First-principles data

Calculations on Mg₂Fr₂Po₃ (C2/m) with r2SCAN+SOC yield a magnitude of the valence-band spin splitting of 0.00 meV, a spin-splitting parameter α of the valence band of 0.00 eV Å, a spin splitting of the conduction band of 0.00 meV and a spin-splitting parameter α of the conduction band of 0.00 eV Å.
With r2SCAN+rVV10, we obtain for C₁₆H₁₄O₆ (Pba2) an electron effective mass along b of 4.9 m_0, an electron effective mass along [001] of 5.3 m_0 and an electron effective mass along a of 22 m_0.
Calculations on Sc6Ga5Al (Immm) with r2SCAN yield a (ρλ)_max (worst transport axis) of 22.9 ×10⁻¹⁶ Ω m².
With r2SCAN+U, we obtain for MnSn2F11 (C2) a hole effective mass along b of 23 m_0, an effective mass of holes at 13° to the c-axis of 36 m_0 and a hole effective mass mh* at 13° from the (100) normal of 49 m_0.
Calculations on Zn₃Pt₂La (P6/mmm) with r2SCAN yield an average volume of lanthanum atoms by Bader partitioning of 22.2 Å³, an average volume of platinum atoms by Bader partitioning of 21.7 Å³ and an average volume of zinc atoms by Bader partitioning of 14.4 Å³.
Calculations on GaAgBa₄ (P4/mmm) with r2SCAN+rVV10 yield a N_5d(EF) of Ba in states/(eV·Ba atom) of 0.68, a N_4d(EF) of Ag in states/(eV·Ag atom) of 0.029, a N_4s(EF) of Ga in states/(eV·Ga atom) of 0.051 and a N_4p(EF) of Ga in states/(eV·Ga atom) of 0.72.
Calculations on NiCu₅S₄ (Pmmn) with r2SCAN yield a number of electrons in occupied 3d states per Cu atom of 9.7, a centre of gravity of the occupied Cu 3d states with respect to the Fermi energy of -2.49 eV, a number of electrons in occupied 3d states per Ni atom of 8.6, a centre of gravity of the occupied Ni 3d states with respect to the Fermi energy of -2.41 eV, a number of electrons in occupied 3p states per S atom of 5.0 and a centre of gravity of the occupied S 3p states with respect to the Fermi energy of -4.60 eV.
Calculations on BiIrZr (F4̄3m) with r2SCAN shifted to the HSE06 gap yield a refractive index n (λ → ∞) of 4.07, an optical permittivity ε_opt of 16.6, a refractive index n (λ = 589 nm) of 4.78, a direct optical absorption onset E_onset at 1 μm⁻¹ of 0.96 eV, a calculated optical absorption onset relative to Eg of 0.05 eV and a direct optical absorption onset E_onset at 10 μm⁻¹ of 2.02 eV.
Calculations on C6H8Cl2N4S2 (P21/c) with r2SCAN+rVV10 yield a cell volume per atom of 11 Å3/atom. In the lab, it shows a volume of 12.05 Å³/atom (298 K, diffraction).
With r2SCAN, we obtain for AlTaTiC (P3̄m1) a cell volume per atom of 14 Å3/atom.
With r2SCAN, we obtain for GaPtV₂ (P4/mmm) a number of electrons in occupied 3d states per V atom of 3.9, a centre of gravity of the occupied V 3d states with respect to the Fermi energy of -1.57 eV, a number of electrons in occupied 5d states per Pt atom of 8.9, a centre of gravity of the occupied Pt 5d states with respect to the Fermi energy of -3.98 eV, a number of electrons in occupied 4s states per Ga atom of 1.2 and a centre of gravity of the occupied Ga 4s states with respect to the Fermi energy of -7.42 eV.
With r2SCAN, we obtain for Pd₃IrSc₄ (P4/mmm) a volume-normalised absorption cross-section of a small spherical particle in water over 400–700 nm of 28 μm²/μm³ and a volume-normalised absorption cross-section of a small spherical particle in water over 700–1350 nm of 6.6 μm²/μm³.
With r2SCAN, we obtain for Sn₂SrF₆ (C2/c) an EFG Vzz (Sr) of 4.27 ×10²¹ V/m², an EFG asymmetry parameter η at the Sr site of 0.14, a magnitude of CQ(Sr) of 31.5 MHz, a highest NQR transition frequency for Sr of 5.24 MHz, an EFG Vzz (Sn) of -21.7 ×10²¹ V/m² and an EFG asymmetry parameter η at the Sn site of 0.35.
With r2SCAN+rVV10, we obtain for BaKAsS₄ (P2₁/m) a cell volume per atom of 28 Å3/atom.
With r2SCAN, we obtain for Y2NbRh5Ga2 (P4/mbm) a perceptual lightness L* of 76, an a* coordinate in CIELAB color space of 2, a colour coordinate b* of 3 and a C*ab of 4.
With r2SCAN, we obtain for Ca3V2O8 (C2/m) an average Bader charge of Ca of 1.64 e, an average Bader charge of V of 2.25 e and an average Bader charge of O of -1.18 e.
With r2SCAN+rVV10, we obtain for RbSrPS4 (P21/m) an energy separation ΔE to the next valence band of 0.12 eV.
Calculations on C15H14F2N2Si (P-1) with r2SCAN+rVV10 yield a m*_DOS (electrons) of 8.2 m_0, a Nc at 300 K of 5.9e+20 per cm³, an E_CB2 − E_CB1 of 0.12 eV, a hole effective mass mh* of 15 m_0, a mdh* of 12 m_0 and an effective density of states in the valence band at 300 K of 1e+21 per cm³.
With r2SCAN, we obtain for ordered Rb₀.₅K₀.₅GaF₄ (I4̄) a minimum Ga–F interatomic distance of 1.78 Å, a minimum K–F interatomic distance of 2.71 Å and a minimum Rb–F interatomic distance of 2.79 Å.
With r2SCAN, we obtain for ordered Sr₀.₅Ca₀.₅Cu₂Ge (P6̄m2) a modulus of elasticity in shear of 34.9 GPa, an elastic modulus of 88.8 GPa, a Poisson coefficient of 0.27, a D_calc of 5.65 g cm⁻³, an incompressibility K of 61.4 GPa and a universal anisotropic index of 2.0.
With r2SCAN, we obtain for ReCs₂H₉ (P6̄2m) a calculated min. direct gap of 5.37 eV and a bandgap calculated with spin–orbit coupling (SOC) of 5.14 eV.
With r2SCAN+rVV10, we obtain for GaSi₂HS (R3m) an ab-plane effective electron mass of 0.22 m_0 and an electron effective mass along [001] of 0.39 m_0.
Calculations on HgAg₂Na₂Cl₆ (C2/m) with r2SCAN+rVV10 shifted to the HSE06 gap yield an index of refraction at 589 nm along a principal axis tilted 32° from a of 1.93, a RI at 589 nm (along b) of 2.02 and a refractive index n for 589 nm light polarised at 50° to the c axis of 2.03.
Calculations on Co₃MnY₂ (P6₃/mmc) with r2SCAN yield a ħω_p (intraband, unscreened) of 3.13 eV, a lowest volume plasmon energy Ep of 14.13 eV, a plasmonic quality factor −ε1/ε2 at 633 nm of 0.19, a solar absorptance of an opaque sample of 40 %, a light transmittance τv of a 10 nm layer of 21 % and a width of the hyperbolic frequency range of 0.00 eV.